Crystal  Symmetry  Case  Theory  Remark  Calculated energy band gap [eV]  measured
pyrochroite manganous hydroxide  P-3m1, No. 164  -  DFT-r2SCAN  -  1.86  -
antifluorite lithium selenide  -  -  DFT-HSE06  -  3.81  -
trigonal PbBi8Ge7Se20  P3m1, No. 156  -  DFT-HSE06  -  0.87  -
Ca3TeO6  R-3  -  r2SCAN+rVV10  -  3.88  -
monoclinic Ba2Cu3VS6  C2/c, No. 15  -  DFT-HSE06  -  1.69  -
zircon-type yttrium arsenate  I41/amd, No. 141  -  DFT-HSE06  -  6.10  -
cubic PrPd3O4  Pm-3n, No. 223  -  DFT-HSE06  4f levels left out  0.00  -
monoclinic Cu8SnGe7O8N8  Cm, No. 8  -  DD-r2SCANH with spin-orbit coupling  -  2.61  -
Ga7Al(BF4)8  I-42m  -  DFT-HSE06  -  5.21  -
K4Na4W7MoO24  P4mm  -  r2SCAN+rVV10  -  0.00  -
Zn15NiO16  Cm  -  r2SCANh  -  1.62  -
NaAg15Ga16Te8S24  P1  -  r2SCANh  -  2.04  -
GaAlAsP  Pmm2  -  DFT-HSE06  -  1.89  -
NaGaBr4  Pnma  -  G0W0 with spin-orbit coupling  -  6.21  -
rhombohedral SbSiTe3  R-3, No. 148  -  DFT-HSE06  -  0.93  band gap = 0.6 eV (powder, optical absorption edge)
tetragonal Dy4Se7  P-4m2, No. 115  -  DFT-HSE06  4f levels left out  0.00  -
orthorhombic Sr8Cu7BeF32  Immm, No. 71  -  r2SCAN+U  -  3.66  -
KSn2Br5  I4/mcm  -  DFT-HSE06  -  2.98  -
tetragonal Mg4Te3Se  P-4m2, No. 115  -  DFT-HSE06  -  3.06  -
Pb3TiO5  Pnma  -  DFT-r2SCAN  -  2.26  -
orthorhombic KLaSi(CN2)4  P21212, No. 18  -  evGW0  -  7.40  -
orthorhombic Ba5Sb2O2  Pnma, No. 62  -  DFT-HSE06  -  1.62  -
tetragonal Sr20Au7InO32  I-42m, No. 121  -  r2SCANh  -  2.83  -
monoclinic titanium(IV) carbonate (Ti(CO3)2)  P21/c, No. 14  -  HSEsol  -  3.52  -
Sr16Y7Bi8TiO48  P1  -  r2SCANh  -  1.03  -
Ti6GaSb  Amm2  -  DFT-r2SCAN  -  0.00  -
rhombohedral GdBiTe3  R3m, No. 160  -  DFT-HSE06  -  1.42  -
triclinic Ti7Nb(CO3)16  P-1, No. 2  -  DFT-HSE06  -  0.00  -
monoclinic SrMg2Ga2N4  C2/m, No. 12  -  DFT-HSE06  -  2.85  -
Sc3AlN2  P63/mmc  -  TASK  -  0.00  -
rhombohedral LiZn14Ge16SbO48  R3, No. 146  no spin  r2SCANh  -  2.66  -
rock salt lead(II) selenide  Fm-3m, No. 225  -  DFT-HSE06  -  0.79  band gap = 0.27 eV (cubic, 300 K)